Simulation summary

Within PBEsol, β-Ga$_2$O$_3$ in #12 is found to have a heat of formation of -1.93 eV/atom. When it is measured, the formation enthalpy is -1089.1 kJ/mol (monoclinic, 298 K).
Cs2N3I in P4/mbm was studied in r²SCAN, where its mean high-frequency relative permittivity equals 2.818, its direction-averaged n(0) equals 1.679 and its birefringence (n$_e$ − n$_o$) equals -0.104.
Pb$_3$Hf$_2$SnO$_9$ in #156 was studied in MACE-MPA-0 (machine-learned potential), where its elastic stiffness c44 equals 54.22 GPa, its VRH Poisson's ratio equals 0.287, its isotropic aggregate V$_P$ equals 4.789 km/s, its v$_t$ (polycrystal) equals 2.618 km/s and its θ$_D$ from elastic constants equals 356.0 K.
Within r²SCAN, InGa$_4$P$_2$Bi$_3$ in #160 is found to have a theoretical electronic band gap of 0.00 eV.
Within DD-RSH-CAM, Ag$_2$SnBr$_6$ in #148 (at 4 GPa) is found to have a theoretical E$_g$^dir of 3.318 eV.
Ag2CuAl3 in P-3m1 was studied in HSE06, where its DOS within ~0.2 eV of E$_F$ equals 0.325 states/eV per atom.
rock-salt ScN in Fm-3m (+4.5% uniaxial strain along [111]) was studied in SCAN, where its theoretical E$_g$^dir equals 1.173 eV. Experiment gives unstrained ScN (rock-salt, Fm-3m) a smallest direct gap of 2.1 eV.
Mg$_2$Be$_4$SeS$_5$ in #1 was studied in PBEsol, where its mean high-frequency relative permittivity equals 5.139 and its direction-averaged n(0) equals 2.267.
CoPt3 in Pm-3m (-1.5% biaxial strain in the (001) plane) was studied in PET-OMat-S (machine-learned potential), where its atomic volume equals 14.5 Å³/atom. As measured, unstrained CoPt3 (Pm-3m) has a volume of 14.06 Å³/atom (diffraction).
BaSrSnGe in #38 was studied in PET-OMat-S (machine-learned potential), where its atomic volume equals 35.2 Å³/atom.
AgPt$_5$ in #12 was studied in PET-OMat-S (machine-learned potential), where its modulus of rigidity (Hill average) equals 53.01 GPa, its Young's modulus (Voigt–Reuss–Hill average) equals 146.6 GPa, its VRH Poisson's ratio equals 0.383, its isotropic aggregate V$_P$ equals 3.846 km/s, its v$_t$ (polycrystal) equals 1.675 km/s and its θ$_D$ from elastic constants equals 224.1 K.
B$_3$PAsSb in #156 (+0.8% uniaxial strain along [0001]) was studied in sX-LDA, where its theoretical electronic band gap equals 0.72 eV.
ScAlN2 in I41/amd (-0.75% biaxial strain in the (001) plane) was studied in r²SCAN, where its atomic volume equals 9.9 Å³/atom.
CsKH$_2$I$_4$ in #97 (at 2 GPa) was studied in HSE06, where its wavenumber of the lowest-lying optical phonon at the Brillouin zone centre (negative if imaginary) equals 15.59 1/cm.
LiLuSi$_2$O$_6$ in #148 was studied in PBEsol, where its mean high-frequency relative permittivity equals 3.346, its direction-averaged n(0) equals 1.829 and its birefringence (n$_e$ − n$_o$) equals 0.130.
Hf$_8$Rh$_2$AgAu in #139 (-2% biaxial strain in the (110) plane) was studied in r2SCAN-L, where its atomic volume equals 19.2 Å³/atom.
L10 MnNi in #123 was studied in rMS-RPBEl, where its atomic volume equals 11.8 Å³/atom. As measured, it has a volume of 11.89 Å³/atom (diffraction).
Within TASK, Ba2LaAgF8 in I4/mmm is found to have a m$_e$* of 0.95 mₑ.
SrSn$_2$S$_3$ in #139 (on the lattice of CaSn2S3) was studied in r²SCAN (remark: doubtful: the k-mesh, or the interpolation on it, may be too coarse), where its absorption edge at α = 10 μm⁻¹ equals 1.197 eV.
Sc$_2$SiGeSe$_6$ in #146 (-4.5% biaxial strain in the (0001) plane, other dimensions held) was studied in rVV10, where its energy relative to the unstrained structure equals 41.50 meV atom⁻¹ and its mean biaxial stress (tension positive) equals -6.439 GPa.
AgGaSe$_2$ in #115 (+1.6% uniaxial strain along [110]) was studied in LAK, where its energy relative to the unstrained structure equals 0.422 meV atom⁻¹ and its uniaxial stress (tension positive) equals 0.327 GPa.
InNbO4 in P21212 was studied in DD-r2SCANH, where its theoretical electronic band gap equals 4.27 eV.
GaAl$_2$BP$_4$ in #25 (at 1.5 GPa) was studied in RS-DDH, where its theoretical E$_g$^dir equals 1.556 eV.
Nb$_8$Al in #69 was studied in optB86b-vdW, where its DOS within ~0.2 eV of E$_F$ equals 1.007 states/eV per atom.